Na₃Ca₃Sb₂Bi (space group P6̄2m) | SCAN | computed band gap E_g: 0.95 eV
La₂AsSe (space group C2/c) | HISS | computed band gap E_g: 0.00 eV
MoTaS₃Se (space group Cm), sheet, 3-layer stack | HISS | computed band gap E_g: 0.00 eV
Pt6Ge3Si (space group Amm2), (010) surface, 7.0 Å film | r2SCAN+SOC | computed band gap E_g: 0.00 eV
Ni₅Pt₄ (space group I4/mmm), (100) face, 11.7 Å thin film | HSEsol | computed band gap E_g: 0.00 eV
IrSrBa₂O₆ (space group C2/m) | HSE06 | computed band gap E_g: 1.61 eV
α-Cr | r2SCAN | computed band gap E_g: 0.00 eV [observed: band gap 0 eV (bcc, a metal, no gap)]
β-SrCN2 (space group R-3m) | HSE06 | computed band gap E_g: 4.36 eV
Fe2CoGe (space group F-43m) | PBEsol+DMFT | computed band gap E_g: 0.00 eV
Al₄GaSb₅ (space group I4̄m2), (100) face, 4.4 Å thin film | TASK | computed band gap E_g: 2.11 eV [observed: Al0.8Ga0.2Sb (alloy, F-43m): band gap 1.49 eV (300 K, cast ingot, p-type 8.6e17 to 2.8e18 cm-3, optical)]
CoS2Cl2 (space group C2/m), (001) surface, 7.0 Å film | PBEsol | computed band gap E_g: 0.00 eV
ScSbS₃ (space group C2/m) | EV93 | computed band gap E_g: 0.61 eV
Cu₂PdTi₂ (space group P4/nmm), (110) face, 4.5 Å thin film | HSEsol | computed band gap E_g: 0.00 eV
La₂CaP (space group R3̄m), (112̄0) face, 4.0 Å thin film | HISS+SOC | computed band gap E_g: 0.00 eV
ScZrRuIr (space group F-43m), (110) surface, 9.1 Å film | PBEsol | computed band gap E_g: 0.00 eV
Ga2B3P5 (space group Cm) | PBEsol | computed band gap E_g: 0.42 eV
Al₅RuTaTi (space group P4/mmm) | HSE06 | computed band gap E_g: 0.00 eV
WTa₅ (space group Cmmm), (010) face, 13.9 Å thin film | HSE06 | computed band gap E_g: 0.00 eV
rutile (TiO₂) | HSE06 | computed band gap E_g: 3.38 eV [observed: band gap 3.1 eV (rutile, nominal reported gap)]
TaCr5 (space group Cmmm) | PBEsol | computed band gap E_g: 0.00 eV
TiZr₂N₂ (space group C2/m), (010) face, 9.2 Å thin film | HISS | computed band gap E_g: 0.00 eV
LaTaN2O (space group Pbcm) | PBEsol | computed band gap E_g: 1.42 eV [observed: LaTaN2O (C2/m): band gap 1.99 eV (powder, diffuse reflectance)]
Se, (001) film, film thickness ~11 Å | HSE12s | computed band gap E_g: 0.00 eV
BaSrPt (space group F-43m), (110) surface, 21.0 Å film | r2SCAN+SOC | computed band gap E_g: 0.00 eV
MnKCl₃ (space group P4/mbm), (100) face, 3.4 Å thin film | HSE06 (remark: not the ground state) | computed band gap E_g: 3.72 eV
SnY₄SiS₂ (space group I4̄m2) | HISS | computed band gap E_g: 0.00 eV
Ti2Nb2Mo2CoCu (space group P-4m2) | PBEsol | computed band gap E_g: 0.00 eV
InK₂CsBr₄ (space group I4/mmm) | LDA | computed band gap E_g: 2.58 eV
InGa4NAs4 (space group R3m), (11-20) surface, 3.9 Å film | HISS | computed band gap E_g: 2.79 eV
Ti4NbGa3 (space group I4/mmm) | HSE06 | computed band gap E_g: 0.00 eV
Pd2OCl2 (space group I41/amd) | DD-RSH-CAM | computed band gap E_g: 3.18 eV
ZnMg₂O₃ (space group Cmmm) | r2SCAN | computed band gap E_g: 2.93 eV